Computed values

- Ba$_2$OsH$_6$ (111) surface (space group Fm$\bar{3}$m), film thickness 9.2 Å: N12-SX valence band maximum below the vacuum level 2.99 eV
- IrRhNi$_2$ (100) surface (space group I$\bar{4}$m2), film thickness 5.4 Å: DFT-r2SCAN surface energy γ 2.77 J m⁻²
- Ba$_2$Ag$_6$As$_5$ (space group I4/mmm): SevenNet-l3i5 (machine-learned potential) elastic tensor component C$_{44}$ 15.82 GPa, Hill-averaged Poisson ratio 0.379, longitudinal wave velocity of the polycrystalline aggregate 3.376 km/s, polycrystalline transverse sound velocity 1.489 km/s, Debye temperature (elastic) 174.8 K
- MgZn$_2$Se$_2$Te (100) surface (space group Imm2), film thickness 8.3 Å: r²SCAN+SOC (remark: doubtful: it includes the strain energy of another functional's geometry) surface energy γ 0.34 J m⁻²
- Ta$_2$MoSi$_2$ (100) surface (space group P4/mbm), film thickness 6.5 Å: N12 valence band maximum below the vacuum level 4.25 eV
- Rh$_3$CoNi$_3$Al$_7$ (space group P1), neutral vacant nickel site (Va$_\text{Ni}$) (next to 8 Al, 2 Ni and 4 Rh), supercell size: 28 atoms: r²SCAN+rVV10 density of states within about 0.4 eV of the Fermi energy 0.337 states/eV per atom, spin polarisation near the Fermi level 10.09 %, total magnetization of the cell 3.034 μ_B, maximum local spin moment 1.202 μ_B
- Au2Ag (space group Pnma), neutral Au-on-Ag antisite, 24-atom cell, Au-rich: DFT-PBEsol formation energy E$_f$ -0.04 eV
- SrCaY4S8 (space group R3m), neutral O interstitial, 28-atom cell, from the pure elements: DFT (LDA) (remark: doubtful: it includes the strain energy of another functional's geometry) formation energy E$_f$ -1.83 eV
- GeBrAt (space group P3m1), neutral astatine-on-bromine antisite (At$_\text{Br}$), 27-atom cell, chemical potentials of the pure elements: DFT-r2SCAN (remark: doubtful: it includes the strain energy of another functional's geometry) formation energy E$_f$ 0.54 eV
- TiRu$_2$Ge, film, in (110) orientation,, thickness of about 8 Å, with substitution of the outermost Ge by Pb: DFT-HSE06 computed VBM–CBM gap 0.00 eV
- Sc$_5$CuZn$_4$ (101) surface (space group P4/mmm), film thickness 9.6 Å: DFT-HSE06 density of states within about 0.2 eV of the Fermi energy 0.604 states/eV per atom
- strontium metavanadate (001) surface (space group C2/c), film thickness 8.4 Å: DFT-HSE06 valence band maximum below the vacuum level 7.69 eV
- CuInTe2 (space group I-42d), S substituting for Te, 1 in 16: DD-r²SCANH computed largest E$_g$ near the Fermi energy 0.826 eV, computed occupied-unoccupied gap 0.826 eV [experiment: undoped CuInTe2 (I-42d): band gap 1.06 eV]
- VSnS$_4$ (space group P2/c): r²SCAN+D3(BJ) computed VBM–CBM gap 0.00 eV
- lead polonide (space group Fm$\bar{3}$m), neutral polonium-on-lead antisite (Po$_\text{Pb}$), supercell size: 32 atoms: DFT-HSE06 (remark: doubtful) total magnetization of the cell 2 μ_B, maximum local spin moment 0.513 μ_B
- ZrNiAl (10$\bar{1}$0) surface (space group P$\bar{6}$2m), film thickness 17.8 Å: PET-OMat-S (machine-learned potential) surface energy γ 1.96 J m⁻²